| Crystal | Space group | Case | Theory | Remark | Result | experimental value |
|---|---|---|---|---|---|---|
| Y3Cu3SeS5 | No. 157 | - | PET-OMat-S (machine-learned potential) | - | atomic volume 24 Å3/atom | - |
| Cd3HgS3Te | Pmm2 | - | LDA | - | ΔE_f -0.5 eV per atom | - |
| tetragonal SrC2 | I4/mmm | -2.4% biaxial strain in the (110) plane | PBEsol | without LO-TO splitting | top zone-centre optical mode 1888 cm⁻¹ | unstrained SrC2 (I4/mmm): highest zone-centre phonon 1850 cm⁻¹ (powder) |
| full-Heusler Fe2MnSi | - | - | r2SCAN | without LO-TO splitting | top zone-centre optical mode 355 cm⁻¹ | - |
| GaAu2Zr | No. 225 | - | PET-OMat-S (machine-learned potential) | - | ΔE_f -0.5 eV per atom | - |
| Sr2KO6I | No. 148 | - | DD-RSH-CAM | - | calculated minimum direct energy gap 7.490 eV | - |
| Ga2ZnSe2S2 | No. 5 | - | HSE06 | - | ΔE_f -0.8 eV per atom | - |
| C49 ZrSi2 | - | -3% (001) biaxial strain, out-of-plane dimension fixed | r2SCAN+rVV10 | - | density of electronic states g(E) within roughly 0.2 eV on either side of the Fermi level 0.172 states/eV per atom; ΔE vs. the undeformed cell 30.22 meV per atom; mean biaxial stress (tension positive) -10.38 GPa | - |
| Ga2InBN4 | No. 160 | - | PBEsol | without LO-TO splitting | top zone-centre optical mode 1122 cm⁻¹ | - |
| Ta2AgPdAl2 | C2/m | - | HSE06 | without LO-TO splitting | top zone-centre optical mode 470 cm⁻¹ | - |
| Ni2Cu2Al | I4/mmm | -2% biaxial strain in the (001) plane | PET-OMat-S (machine-learned potential) | without LO-TO splitting | top zone-centre optical mode 337 cm⁻¹ | - |
| SrMgPd2Zn | I-4m2 | - | LDA | - | density of electronic states g(E) within roughly 0.2 eV on either side of the Fermi level 0.362 states/eV per atom | - |